First-principles data

CeKPb2Se4 (P2/m, #10) by r²SCAN+rVV10 → ΔEf -1.29 eV/atom
dicesium hexachloroplutonate (P-3m1, #164) by r²SCAN+rVV10 shifted to the HSE06 gap → static refractive index n(0) 1.77, high-frequency dielectric constant 3.13, RI at 589 nm 1.81, optical birefringence (λ → ∞) 0.047, birefringence value (Δn) at λ = 589 nm 0.060, threshold energy for direct absorption of 1 per micrometer 2.83 eV [experiment: refractive index = 1.728 (at 589 nm, middle principal value)]
CuGa2Sc (Cmcm, #63) by r2SCAN → worst-axis ρ0λ 35.2 ×10⁻¹⁶ Ω m²
CdNaO4V (Cmcm, #63) by r2SCAN → electron effective mass along c 1.9 mₑ, electron effective mass along [010] 5.9 mₑ, effective electron mass in the a direction 7.2 mₑ
O5TaV (P21/c, #14) by r2SCAN → crystal density 4.53 g/cm3
magnesium oxide (P42/mnm, #136) by r2SCAN → average volume per atom 12.3 Å^3/atom [experiment: MgO (Fm-3m): volume = 9.35 Å³/atom (300 K, diffraction)]
AuBa3Rh (P21/m, #11) by r2SCAN → shortest Rh–Rh distance 2.53 angstrom, minimum barium–rhodium bond distance d_min 2.98 angstrom, minimum barium–gold bond distance d_min 3.41 angstrom
AgInTeS4 (Imma) by r2SCAN → density of states effective mass for electrons 0.51 mₑ, conduction-band effective DOS at 300 K 9.1e+18 cm^-3, ΔE to next CB 1.06 eV, hole effective mass 1.6 mₑ, effective hole mass for density of states calculations 6.8 mₑ, effective density of states for holes at T = 300 K 4.5e+20 cm^-3